Computed values

* tetragonal lanthanum orthovanadate, Pt<sub>V</sub> defect, 12.5% Pt doping: optB88-vdW (remark: doubtful) computed maximum gap around the Fermi energy 0.822 eV; vs experiment: undoped LaVO4 (monoclinic monazite, P21/c): band gap = 3.5 eV (powder)
* sodium zinc arsenate [I-4], (100) surface, 10.2-Å-thick slab: DFT-PBEsol E<sub>vac</sub> − E<sub>CBM</sub> 4.3 eV
* MoIr<sub>6</sub>Ga [P4/mmm]: DFT-PBEsol θ<sub>D</sub>^el 413.6 K
* CaAg4ZnGa2 [R-3m]: HISS DOS within ~0.2 eV of E<sub>F</sub> 0.273 states/eV per atom
* Ti<sub>2</sub>As [Pnma], (001) surface, 16.3-Å-thick slab: optB88-vdW work function 4.2 eV
* Sn3Ge5 [Fmm2], Si substituting for Ge (site 2 of 3), 1 in 20: hybrid DFT (HSE06) ΔE<sub>sub</sub> 0.2 eV
* PdAl3 [Pnma], (100) surface, 13.4 Å film: DFT-PBEsol (remark: doubtful) DOS within ~0.2 eV of E<sub>F</sub> 0.386 states/eV per atom
* SrMgCu2 [P63/mmc]: HSEsol DOS within ~0.4 eV of E<sub>F</sub> 0.398 states/eV per atom
* Zr<sub>5</sub>Sb<sub>3</sub>P [P6<sub>3</sub>/mcm], Vac<sub>Sb</sub><sup>×</sup> defect, vs. pure elements, 36 atoms/cell: PET-OMAD-S (machine-learned potential) energy of formation 3.1 eV
* La8Ag2Al [C2/m], (010) surface, 7.7 Å film: BLYP (remark: doubtful: the cells may differ in a second way, such as a distortion that only some of them made, so their differences needn't come from the stated change) DOS within ~0.2 eV of E<sub>F</sub> 1.449 states/eV per atom
* SrRh<sub>2</sub>Ga<sub>2</sub> [I4/mmm], (100) surface, 8.6-Å-thick slab: hybrid DFT (HSE06) DOS within ~0.2 eV of E<sub>F</sub> 0.243 states/eV per atom
* YAgS<sub>2</sub> [C2], (100) surface, 10.0-Å-thick slab: DFT-PBEsol ionisation energy 5.9 eV
* Mg6IrPd2 [P-3m1], neutral Mg vacancy (next to 3 Ir, 7 Mg and 4 Pd), 36-atom cell: DFT (r2SCAN) DOS within ~0.4 eV of E<sub>F</sub> 0.338 states/eV per atom
* potassium iodide [Fm-3m]: PBE0 computed energy band gap 5.7 eV; vs experiment: band gap = 6.0 eV (rocksalt)
* Ga<sub>2</sub>Al<sub>3</sub>As<sub>2</sub>Sb<sub>3</sub> [R3m]: TASK computed energy band gap 0.4 eV
* RuRh<sub>2</sub> [I4/mmm], (001) surface, 17.0-Å-thick slab: HISS computed energy band gap 0.0 eV
* Y<sub>3</sub>O<sub>4</sub>Br [Cmcm]: hybrid DFT (HSE06) a-axis lattice constant 4.061 Å, cell parameter along the b axis 11.70 Å, c 11.59 Å
* CoPt8 [I4/mmm], (100) surface, 16.5 Å film: DFT-PBEsol total magnetic moment per atom 0.4 μ_B/atom
* Heusler ScCu2Ga [Fm-3m], (110) surface, 6.5 Å film: r2SCAN+SOC DOS within ~0.2 eV of E<sub>F</sub> 0.491 states/eV per atom
* BiBO3 [P21/c], (001) surface, 7.9 Å film: sX-LDA (remark: doubtful: it includes the strain energy of another functional's geometry) surface formation energy 0.6 J m⁻²
* C14 HfFe2 [P63/mmc], (10-10) surface, 4.2 Å film: DFT-PBEsol total magnetic moment per atom 1.2 μ_B/atom
* SrRhNiSb<sub>2</sub> [P4/nmm]: MACE-MPA-0 (machine-learned potential) bulk modulus K 76 GPa
* skutterudite iridium triphosphide, Pb<sub>P</sub> defect, sublattice concentration 1/24: r2SCAN+rVV10+SOC ΔE<sub>sub</sub> 3.1 eV
* Cu<sub>3</sub>Sn, (001) thin film, approximately 10 Å thick, with Ti on the outermost Sn sites: optB88-vdW work function 3.7 eV
* Ta5Ga3 [I4/mcm]: rev-vdW-DF2 computed energy band gap 0.0 eV
* Co<sub>2</sub>ZnGe [P4/mmm], (110) surface, 6.0-Å-thick slab: DFT-PBEsol surface formation energy 1.6 J m⁻²
* RuZn<sub>2</sub>Si, (10-10) thin film, approximately 10 Å thick, indexed in the ordered unit cell, with Rh on the outermost Ru sites: DFT-PBEsol work function 4.3 eV
* AlVO4 [Fd-3m]: DFT-PBEsol E<sub>f</sub> -2.4 eV per atom
* TaMn<sub>2</sub>Cr<sub>3</sub> [Amm2]: DFT-PBEsol Mn–neighbour distance averaged over the 8 closest atoms 2.504 Å
* Nb<sub>2</sub>VW [Fm-3m], (110) surface, 9.0-Å-thick slab: DFT (r2SCAN) mean nearest-neighbour distance 2.676 Å, vertical distance between the film's topmost and bottommost nuclei 6.690 Å, closest atom–atom distance 2.645 Å
* rhombohedral lithium metaniobate [R3c], Ag<sub>Li</sub> defect, sublattice concentration 1/8: r2SCAN+rVV10 computed maximum gap around the Fermi energy 2.772 eV, computed HOMO-LUMO energy gap ΔE<sub>HL</sub> 2.772 eV; vs experiment: undoped LiNbO3 (R3c): band gap = 3.97 eV (optical absorption edge)
* ScGaO<sub>3</sub> [R3], Ga<sub>Sc</sub><sup>×</sup> defect (site 1 of 2), vs. pure elements, 40 atoms/cell: DFT (r2SCAN) energy of formation 4.1 eV